With PBE0, we obtain for Cd3 Pb1 S4 [Cm, #8] a calculated band gap of 2.7 eV.

Calculations on Mo1 Pd1 Si1 [Pnma, #62] with AM05 yield a calculated band gap of 0.0 eV.

With HSE06+D3, we obtain for hcp argon a calculated band gap of 10.2 eV. Experimentally, Ar (Fm-3m) has a band gap of 14.15 eV.

With r2SCAN, we obtain for Ga7 P4 Sb3 [R3m, #160] ((11-20)-plane biaxial strain: -1.5%) a calculated band gap of 0.0 eV.

Calculations on Fe2 Ni2 Pd3 Pt1 [Pmmm, #47] with PBEsol+DMFT yield a calculated band gap of 0.0 eV.

Calculations on sodium trichlorostannate (NaSnCl3) [Cm, #8] with PBEsol yield a calculated band gap of 2.9 eV.

With PBEsol+SOC, we obtain for Ge1 Ni3 [Fm-3m, #225] a calculated band gap of 0.0 eV.

Calculations on brookite TiO2 [Pbca] (+1.8% shear strain between [001] and [100]) with HSE06 yield a calculated band gap of 3.8 eV. In experiments on unstrained TiO2 (brookite, Pbca), the band gap is 3.26 eV.

Calculations on WIr2 [C2/m] with AM05 yield a calculated band gap of 0.0 eV.

Calculations on ZnGaF5 [Immm] (+3% uniaxial strain along [100]) with SCAN0 yield a calculated band gap of 7.5 eV.

With N12, we obtain for Mo1 Nb10 [C2/m, #12] (at 8 GPa) a calculated band gap of 0.0 eV.

With r2SCAN, we obtain for Hf1 S1 Te1 [Aem2, #39] (remark: doubtful: the gap is so narrow that the bands may be crossed or inverted) a calculated band gap of 0.1 eV.

With HSE06, we obtain for Co1 Pt5 Zn4 [P4/mmm, #123] ((001)-plane biaxial strain: +1%) a calculated band gap of 0.0 eV.

With r2SCAN, we obtain for Cr1 N3 Nb1 Ti1 [P3m1, #156] ((10-10)-plane biaxial strain: +2.25%) a calculated band gap of 0.0 eV.

With r2SCAN+D3(BJ), we obtain for C15H7Cl2N4O2 [P21/c] (at 1 GPa) a calculated band gap of 0.3 eV.

With r2SCAN, we obtain for Ga2 Hf3 Ni4 Sb2 Zr1 [C2, #5] (-2.4% [001] uniaxial strain) a calculated band gap of 0.5 eV.

With HSE06, we obtain for BaNa4Y4 [I4/mmm] a calculated band gap of 0.0 eV.

Calculations on Na2UF6 [P321] with PBEsol+SOC (remark: doubtful) yield a calculated band gap of 0.0 eV.

Calculations on Hg5 Mg1 Te6 [P3m1, #156] with M06-SX yield a calculated band gap of 0.4 eV.

With BEEF-vdW, we obtain for Nb5 P1 [Cmmm, #65] a calculated band gap of 0.0 eV.

With HSE06, we obtain for silicon(IV) selenide (SiSe2) [P21/c, #14] a calculated band gap of 3.2 eV. When SiSe2 (phase not stated) is measured, the band gap is 2.4 eV.

Calculations on Ca1 Co1 Ge1 [P4/nmm, #129] (at 6 GPa) with HISS yield a calculated band gap of 0.0 eV.

Calculations on RaAg2SiS4 [I222] with HSE06 yield a calculated band gap of 2.1 eV.

Calculations on zinc-blende cadmium(II) selenide (+1.5% [111] uniaxial strain) with HSE06 yield a calculated band gap of 1.4 eV. Experimentally, unstrained CdSe (sphalerite, F-43m) has a band gap of 1.7 eV (300 K, direct).

With PBEsol, we obtain for Pt1 Yb1 [Pm-3m, #221] (remark: 4f levels left out) a calculated band gap of 0.0 eV.

Calculations on Co2 Ga1 Ni1 [P4/mmm, #123] (moments alternating up-down-up-down) with r2SCAN yield a calculated band gap of 0.0 eV.

Calculations on As3 B2 Ga2 Sb1 [P3m1, #156] with HSE06 yield a calculated band gap of 0.0 eV.

With LDA (VWN), we obtain for Fe1 Mn1 Nb1 Sc1 [P42/mmc, #131] ((001)-plane biaxial strain: +4.5%) a calculated band gap of 0.0 eV.

Calculations on Si1 V2 [I4/mmm, #139] with r2SCAN yield a calculated band gap of 0.0 eV.

Calculations on Fe1 Mn3 Si4 Y2 [P-4m2, #115] (+3% shear deformation between [001] and [110]) with EV93 yield a calculated band gap of 0.0 eV.

Calculations on NaGaCr2O8 [C2/m] with LAK yield a calculated band gap of 2.6 eV.

With LAK, we obtain for A15 Nb3In a calculated band gap of 0.0 eV. In the lab, it shows a band gap of 0 eV (a metal, no gap).